When M-type lutetium orthotantalate is calculated with DFT-HSE06, the theoretical direct band gap is 5.91 eV, the ρ is 9.78 g cm⁻³ and the energy relative to the most stable decomposition products is 8 meV per atom. In experiments on LuTaO4 (phase not stated), the density is 9.75 g/cm³. When trigonal Mg₂SeBr₂ [P3̄m1, no. 164] is calculated with r²SCAN+rVV10, the theoretical direct band gap is 4.01 eV. We ran r²SCAN+rVV10 on orthorhombic VTcI₆ [Pmn2₁, no. 31] and found that its theoretical direct band gap is 0.88 eV. We ran DFT-HSE06 on cubic Ba₂MgCl₆ [Fm3̄m, no. 225] and found that its theoretical direct band gap is 5.55 eV. We ran r²SCANh on monoclinic CuCrO(PO₄) [C2/c, no. 15] and found that its theoretical direct band gap is 2.43 eV and its ρ is 4.39 g cm⁻³. When WF3 [Pnma] is calculated with r²SCAN+U+rVV10, the theoretical direct band gap is 3.62 eV. We ran DFT-HSE06 on monoclinic TlSnF₃ [Pc, no. 7] and found that its theoretical direct band gap is 3.90 eV. We ran DFT-HSE06 on LiAg2I3 [Cmme] and found that its theoretical direct band gap is 3.00 eV. We ran DFT-HSE06 on Ni(OH)2 [P-3m1] and found that its theoretical direct band gap is 4.88 eV. As measured, it has a band gap of 3.5 eV (powder, UV-Vis diffuse reflectance edge). We ran DFT-HSE06 on monoclinic Li₂Ag₄O₃ [C2/m, no. 12] and found that its theoretical direct band gap is 2.10 eV. When trigonal MnTcBr₆ [P3̄1m, no. 162] is calculated with r²SCANh, the theoretical direct band gap is 2.16 eV and the ρ is 4.13 g cm⁻³. We ran DFT-HSE06 on rhombohedral CsCdScS₃ [R3m, no. 160] and found that its theoretical direct band gap is 3.25 eV. We ran DFT-HSE06 on K2Pd3S4 [Fmmm] and found that its theoretical direct band gap is 2.17 eV. We ran DFT-HSE06 on monoclinic Cs₃BP₂ [C2/c, no. 15] and found that its theoretical direct band gap is 2.55 eV. When TlIrS2 [R-3m] is calculated with DFT-HSE06, the theoretical direct band gap is 1.34 eV. When CsTl2ScCl6 [F-43m] is calculated with r²SCAN+rVV10, the theoretical direct band gap is 3.25 eV. When PbSnTe2 [Pmc21] is calculated with DFT-HSE06, the theoretical direct band gap is 0.98 eV. When triclinic dimagnesium diborate is calculated with DFT-HSE06, the theoretical direct band gap is 7.27 eV. When orthorhombic Rb₂LiLuSb₂ [Ibam, no. 72] is calculated with DFT-HSE06, the theoretical direct band gap is 1.75 eV. When orthorhombic strontium calcium orthosilicate [Pnma, no. 62] is calculated with DFT-r2SCAN, the theoretical direct band gap is 4.48 eV. When tetragonal CsTlSnBr₆ [P4₂/mmc, no. 131] is calculated with HSEsol, the theoretical direct band gap is 2.31 eV and the ρ is 5.22 g cm⁻³. We ran DFT-HSE06 on monoclinic Ba₄S₃Cl₂ [C2/m, no. 12] and found that its theoretical direct band gap is 3.78 eV. When monoclinic Li₂YScO₄ [P2₁/m, no. 11] is calculated with DFT-HSE06, the theoretical direct band gap is 6.09 eV. When defect chalcopyrite magnesium gallium selenide is calculated with DFT-HSE06, the theoretical direct band gap is 2.98 eV. When it is measured, the band gap is 2.96 eV (defect chalcopyrite-like, tetragonal, powder, 300 K, UV-Vis-NIR diffuse reflectance). We ran DFT-HSE06 on orthorhombic BaNiO₂ [Cmcm, no. 63] and found that its theoretical direct band gap is 2.61 eV. When Ra2MgWO6 [Fm-3m] is calculated with DFT-HSE06, the theoretical direct band gap is 4.39 eV. We ran DFT-HSE06 on hexagonal thallium(I) orthovanadate [P6₃mc, no. 186] and found that its theoretical direct band gap is 3.28 eV. When NiCO3 [P6322] is calculated with r²SCAN+U, the theoretical direct band gap is 3.80 eV. We ran DFT-HSE06 on rhombohedral AuInS₂ [R3̄m, no. 166] and found that its theoretical direct band gap is 2.11 eV. We ran DFT-HSE06 on calcium titanate-type magnesium aluminium oxide and found that its theoretical direct band gap is 7.13 eV. When tetragonal Ba₂PbI₃F₃ [P4/nmm, no. 129] is calculated with DFT-HSE06, the theoretical direct band gap is 3.07 eV. When monoclinic LiPt₂AlO₆ [C2/m, no. 12] is calculated with r²SCAN+rVV10, the theoretical direct band gap is 2.78 eV.